Simulation summary

* Ge11Si in No. 157, neutral Li at an interstitial site (Li_i), 72-atom cell, Ge-rich: DFT-PBEsol ΔEf -0.09 eV
* HfZr2S4Se2 in No. 156: DD-RSH-CAM theoretical maximum bandgap in the neighbourhood of the Fermi energy 1.355 eV, theoretical energy gap between occupied and unoccupied states 1.355 eV
* MnPd8 in No. 139, (110) surface plane, 11.6 Å film: DFT-PBEsol D(E) averaged from about 0.2 eV below to about 0.2 eV above EF 1.438 states/eV per atom, electron spin polarization in an energy window around EF 13.48 %, largest on-site spin moment 3.855 μB
* PtAgF4 in No. 69, substitutional Rh impurity at the Pt site (Rh_Pt), 1 in 4: DFT-PBEsol D(E) averaged from about 0.4 eV below to about 0.4 eV above EF 0.844 states/eV per atom, electron spin polarization in an energy window around EF -33.01 %, net magnetic moment of the simulation cell (spin only) 4.779 μB
* PbSnO3 in No. 167, substitutional Al impurity at the Sn site (Al_Sn), 1 in 6: r²SCAN+rVV10 theoretical maximum bandgap in the neighbourhood of the Fermi energy 2.588 eV, theoretical energy gap between occupied and unoccupied states 0.000 eV; vs expt.: undoped PbSnO3 (Fd-3m): band gap = 2.8 eV (powder, UV-vis diffuse reflectance)
* CsMgInAs2 in No. 12, (010) surface plane, 6.6 Å film: AM05 work function 3.43 eV
* Nb6PtAl in No. 200, neutral Nb vacancy defect (Vac_Nb), 32-atom cell: r²SCAN+SOC D(E) averaged from about 0.4 eV below to about 0.4 eV above EF 0.985 states/eV per atom
* MgSnN2 in No. 122, (110) surface plane, 5.1 Å film: MACE-MPA-0+D3(BJ) (machine-learned potential) surface energy γ 2.04 J/m^2